DFT results

WIrB4 [Pmma] by r²SCAN → volume 9.3 Å^3/atom
Al3MgNOF12 [P1, No. 1] by r²SCAN+rVV10 → volume 11.1 Å^3/atom
Mo8O15N [P1, No. 1] by r²SCAN → volume 11.0 Å^3/atom
ZnAg2SiO4 [Pc, No. 7] by r²SCAN → volume 13.0 Å^3/atom [experiment: volume = 12.98 Å³/atom (diffraction)]
HfPb2O6 [Pnnm, No. 58] by HSE06 → volume 13.4 Å^3/atom
RuTcSi [Pnma, No. 62] by r²SCAN → volume 13.5 Å^3/atom
InZnCsTe3 [C2/c, No. 15] by r²SCAN → volume 38.8 Å^3/atom
AlRb2OHF5 [P2, No. 3] by r²SCAN+rVV10 → volume 14.5 Å^3/atom
Tl4SrTe [Cmcm, No. 63] by GGA-PBEsol → volume 31.9 Å^3/atom
Rb2Ba2O [P63/mmc] by r²SCAN → volume 49.9 Å^3/atom
SnGaZnAs3 [P21, No. 4] by r²SCAN+rVV10 → volume 24.1 Å^3/atom
Sr4Ge3O10 [I4/mmm, No. 139] by r²SCAN → volume 11.8 Å^3/atom
MoTeSe [R3m, No. 160] by optB88-vdW → volume 23.5 Å^3/atom
ZnPt4Si3 [R3, No. 146] by GGA-PBEsol → volume 14.2 Å^3/atom
TaZrC2 [R-3m, No. 166] by r²SCAN → volume 12.0 Å^3/atom
InAc4Te3 [Pm-3m, No. 221] by r²SCAN+rVV10 → volume 38.0 Å^3/atom